First-principles data

DFT-LDA run on SnGe [P63mc], (11-20) plane strained biaxially by +2.4% finished: volume = 29 Å³ per atom
GFN1-xTB (tight binding) run on CoNi4Si10 [R-3m] finished: volume = 15 Å³ per atom
DFT-LDA run on Pb2Si [Imm2], +0.75% uniaxial strain along [100] finished: volume = 33 Å³ per atom
AM05 run on RbSbF6 [R-3] finished: volume = 18 Å³ per atom
DFT (PBE) run on TiNbSi2 [Immm], (001) plane strained biaxially by -0.5% finished: volume = 15 Å³ per atom
PET-OMat-S (machine-learned potential) run on InGaAs2 [P3m1] finished: volume = 27 Å³ per atom
PET-OMAD-S (machine-learned potential) run on PbGeTi2O6 [P4/mmm], under an applied pressure of 20 GPa finished: volume = 11 Å³ per atom
PET-OMat-S (machine-learned potential) run on antiperovskite Sc3InB [Pm-3m] finished: volume = 21 Å³ per atom; vs experimental value: volume = 18.96 Å³/atom (diffraction)
DFT (PBEsol) run on In4GaP5 [Imm2] finished: volume = 24 Å³ per atom
SevenNet-0 (machine-learned potential) run on ScAlN2 [Pna21], (100) plane strained biaxially by -2.25% (remark: doubtful: it relaxed to a cell whose proportions differ from the given one's by over 8%) finished: volume = 12 Å³ per atom
PET-OMat-S (machine-learned potential) run on IrPt2NiSi4 [Pm], (100) plane strained biaxially by +3% finished: volume = 15 Å³ per atom
PET-OMAD-S (machine-learned potential) run on RuCo2Ni2Si10 [R3m], under an applied pressure of 1.5 GPa finished: volume = 13 Å³ per atom
r²SCAN+D3(BJ) run on WSeTe [P-6m2], (0001) plane strained biaxially by -0.75% finished: volume = 23 Å³ per atom
PET-OMat-S+D3(BJ) (machine-learned potential) run on Sb2Se2Te [R-3m], (0001) plane strained biaxially by +2% finished: volume = 28 Å³ per atom; vs experimental value: unstrained Sb2Se2Te (R3m): volume = 28.79 Å³/atom (diffraction)
DFT (PBE) run on copper finished: volume = 12 Å³ per atom; vs experimental value: volume = 11.81 Å³/atom (diffraction)
SCAN run on TiC [P63/mmc] finished: volume = 12 Å³ per atom; vs experimental value: TiC (Fm-3m): volume = 10.13 Å³/atom (diffraction)
MACE-MPA-0 (machine-learned potential) run on In2Al2PBi3 [Pmm2], (010) plane strained biaxially by +1.2% finished: volume = 33 Å³ per atom
DFT (PBE) run on BaPbZrHfO6 [Pmm2] finished: volume = 15 Å³ per atom
optB86b-vdW run on Ni [Fm-3m] finished: volume = 11 Å³ per atom; vs experimental value: volume = 10.94 Å³/atom (293 K, diffraction)
DFT (PBE) run on Ga2ZrWO8 [Amm2] finished: volume = 19 Å³ per atom
PW91 run on CrBiMoSb3 [Pm], uniaxial strain ε = +2.4% along [100] (remark: doubtful) finished: volume = 26 Å³ per atom
CHGNet 0.3.0 (machine-learned potential) run on Pt2Pd2GeSi3 [Pm], -3.6% uniaxial strain along [100] finished: volume = 16 Å³ per atom
PBE+U run on Ti2GeO6 [C222] finished: volume = 20 Å³ per atom
DFT (PBEsol) run on TiSiC2 [R3m] finished: volume = 12 Å³ per atom